Simulation summary

According to r2SCAN, IrRhOs₂SrB₄ (space group P2) has an average volume per atom of 12.9 A^3/atom.
According to r2SCAN, NdCd4 (space group Imma) has an average volume per atom of 24.3 A^3/atom.
According to r2SCAN, α-Ta2C (space group P-3m1) has an average volume per atom of 13.8 A^3/atom. When it is measured, the volume is 13.77 Å³/atom (293 K, diffraction).
According to r2SCAN+rVV10, RuOCl₄ (space group I4) has an average volume per atom of 23.3 A^3/atom.
At the r2SCAN level, Mg3Sb2 (space group C2/m) shows an average volume per atom of 28.4 A^3/atom. As measured, Mg3Sb2 (P-3m1) has a volume of 26.18 Å³/atom (diffraction).
According to r2SCAN, GaTl₂Ge₃SiBO₁₂ (space group I-4) has an average volume per atom of 14.8 A^3/atom.
At the rev-vdW-DF2 level, Li3Pt2 (space group R-3m) shows an average volume per atom of 13.2 A^3/atom.
At the r2SCAN level, Ge₃₁Si (space group P-42m) shows an average volume per atom of 22.7 A^3/atom.
According to r2SCAN, CaNiO3 (space group Cmcm) has an average volume per atom of 9.9 A^3/atom.
According to r2SCAN, In2Se3 (space group Pc) has an average volume per atom of 27.4 A^3/atom. In experiments on In2Se3 (R-3m), the volume is 27.85 Å³/atom (diffraction).
At the PBE0 level, P₂O₅ (space group C2/c) shows an average volume per atom of 9.4 A^3/atom. When P2O5 (Pnma) is measured, the volume is 11.50 Å³/atom (233 K, diffraction).
According to r2SCAN, MoOF₄ (space group I4) has an average volume per atom of 14.3 A^3/atom. In experiments on MoOF4 (P21/c), the volume is 15.25 Å³/atom (diffraction).